{"compound": "CaTi2CN2", "space_group": "P-3m1, #164", "method": "r²SCAN", "shear modulus of elasticity [GPa]": 161, "elastic modulus [GPa]": 385}
{"compound": "Sr2ON2", "space_group": "I41/amd, #141", "method": "r²SCAN", "shear modulus of elasticity [GPa]": 45, "elastic modulus [GPa]": 112}
{"compound": "CuNbO3", "space_group": "R3c, #161", "method": "r2SCAN+U+rVV10", "shear modulus of elasticity [GPa]": 41, "elastic modulus [GPa]": 115}
{"compound": "OII-HfO2", "method": "r²SCAN", "shear modulus of elasticity [GPa]": 104, "elastic modulus [GPa]": 275, "observed": "HfO2 (P21/c): shear modulus 109.2 GPa (powder, sonic resonance at room temperature); HfO2 (monoclinic, P21/c): Young's modulus 246 GPa (ceramic, 298 K)"}
{"compound": "LuScO3", "space_group": "P63cm", "method": "r²SCAN", "shear modulus of elasticity [GPa]": 77, "elastic modulus [GPa]": 200}
{"compound": "Ni4Pd5Cu", "space_group": "P4/mmm, #123", "method": "LDA", "shear modulus of elasticity [GPa]": 78, "elastic modulus [GPa]": 209}
{"compound": "Pd3Si", "space_group": "I-4, #82", "method": "r²SCAN", "shear modulus of elasticity [GPa]": 34, "elastic modulus [GPa]": 97}
{"compound": "CsGaO2", "space_group": "I-42d, #122", "method": "r2SCAN+rVV10", "shear modulus of elasticity [GPa]": 32, "elastic modulus [GPa]": 84}
{"compound": "Cs2NiO3", "space_group": "Cmcm, #63", "method": "r²SCAN", "shear modulus of elasticity [GPa]": 19, "elastic modulus [GPa]": 50}
{"compound": "InSiTe3", "space_group": "R-3", "method": "r2SCAN+rVV10", "shear modulus of elasticity [GPa]": 15, "elastic modulus [GPa]": 39}
{"compound": "K4AgCuSiF12", "space_group": "P2/m, #10", "method": "r2SCAN+U+rVV10", "shear modulus of elasticity [GPa]": 13, "elastic modulus [GPa]": 36}
{"compound": "Li2Ti3VN6", "space_group": "C2/m, #12", "method": "r²SCAN", "shear modulus of elasticity [GPa]": 173, "elastic modulus [GPa]": 407}
{"compound": "SrYMgZr2N5", "space_group": "R3m, #160", "method": "r²SCAN", "shear modulus of elasticity [GPa]": 110, "elastic modulus [GPa]": 272}
{"compound": "Co3Ni20B6", "space_group": "Fm-3m, #225", "method": "r²SCAN", "shear modulus of elasticity [GPa]": 98, "elastic modulus [GPa]": 259}
{"compound": "BiInO3", "space_group": "C2/c, #15", "method": "r²SCAN", "shear modulus of elasticity [GPa]": 45, "elastic modulus [GPa]": 114}
{"compound": "BaCa2LaMnFeNb2O12", "space_group": "Cc, #9", "method": "r²SCAN", "shear modulus of elasticity [GPa]": 69, "elastic modulus [GPa]": 176}